Computed values

With DFT (r2SCAN), we obtain for the (110) surface of ZrSnS4 (space group Imma) (5.1 Å film) a calculated lowest direct bandgap of 1.351 eV. Calculations on a (100)-oriented slab of hafnium oxide (HfO2) (about 10 Å thick) with DFT (PBE) yield a calculated lowest direct bandgap of 4.129 eV. Calculations on α-vanadium pentoxide (010) (space group Pmmn) (17.5 Å film) with hybrid DFT (HSE06) yield a calculated lowest direct bandgap of 2.877 eV. Experimentally, bulk V2O5 (Pmmn) has a smallest direct gap of 2.3 eV (powder, diffuse reflectance). With DFT (PBE), we obtain for a free-standing 2D crystal of MoCrO5S (space group Pm) (2 layers) (remark: doubtful) a calculated lowest direct bandgap of 0.612 eV. Calculations on rutile TiO2 (space group P42/mnm) with HSEsol yield a calculated lowest direct bandgap of 3.330 eV. In the lab, it shows a smallest direct gap of 3.2 eV (rutile). With hybrid DFT (HSE06), we obtain for Ga2AlAs3 (11-20) (space group P3m1) (8.0 Å film) a calculated lowest direct bandgap of 2.116 eV. Calculations on PbSiGe2 (100) (space group Pmn21) (4.2 Å film) with DFT (PBE) yield a calculated lowest direct bandgap of 0.402 eV. With HSE06@PBE, we obtain for CdMgTe2 (11-20) (space group P3m1) (9.3 Å film) a calculated lowest direct bandgap of 2.668 eV. With HSE06@PBE, we obtain for the (001) surface of γ-SnF2 (space group P41212) (10.3 Å film) a calculated lowest direct bandgap of 3.890 eV. Calculations on the (010) face of bismuth trifluoride (BiF3) (space group Pnma) (10.8 Å film) with DFT (PBEsol) yield a calculated lowest direct bandgap of 4.596 eV. With PBE+rVV10L, we obtain for a free-standing 2D crystal of hexagonal gallium(II) sulfide (2 layers) a calculated lowest direct bandgap of 2.145 eV. Experiment gives bulk GaS (P63/mmc) a smallest direct gap of 3.05 eV. Calculations on a free-standing 2D crystal of 1T-hafnium disulfide (3 layers) with vdW-DF2 yield a calculated lowest direct bandgap of 1.899 eV.